First-principles data

Formula, Symmetry, Case, Theory, Remark, Average volume per atom [A^3/atom], observed
LuTaSe₄, "P2/c, monoclinic", -3% strain applied along the [010] axis, GGA-PBEsol, -, 23, -
Cd₃Zn₄S₇, "R3m, rhombohedral", -, GGA-PBEsol, -, 21, -
MgBi₂Te₄, "R-3m, rhombohedral", -, LDA, -, 31, -
Ag₂ZnCl₄, "I-4, tetragonal", -, PET-OMAD-S (machine-learned potential), -, 25, -
infinite-layer LaNiO₂, -, -0.8% biaxial strain parallel to (001), HSE06, doubtful, 13, -
Ta3W2Nb, P4/mmm, -, SevenNet-l3i5 (machine-learned potential), -, 17, -
Sr₂SbCl, "R-3m, rhombohedral", -, GGA-PBEsol, -, 33, -
Mn₂Co, "P-3m1, trigonal", -, GGA-PBEsol, doubtful, 11, -
AuAl, P-6m2, -, PET-OMAD-S (machine-learned potential), -, 18, -
NaLi2P, R3m, -, HSE06, -, 19, -
rutile-type ruthenium oxide, -, -, HISS, -, 10, volume 10.45 Å³/atom (diffraction)
TaZrCrRu, "P4mm, tetragonal", -, HSE06, -, 16, -
ReRh₂Al₃, "P4/mmm, tetragonal", -, GGA-PBEsol, -, 13, -
ZrMo2Se8, P-3m1, -, PET-OMAD-S+D3(BJ) (machine-learned potential), doubtful: it relaxed to a cell whose proportions differ from the given one's by over 8%, 26, -
V2AlC MAX phase, P63/mmc, -, PET-MAD-S 1.6 (machine-learned potential), -, 12, -
PdAuZn, "I4mm, tetragonal", +1.5% biaxial strain parallel to (001), HSE12s, -, 16, -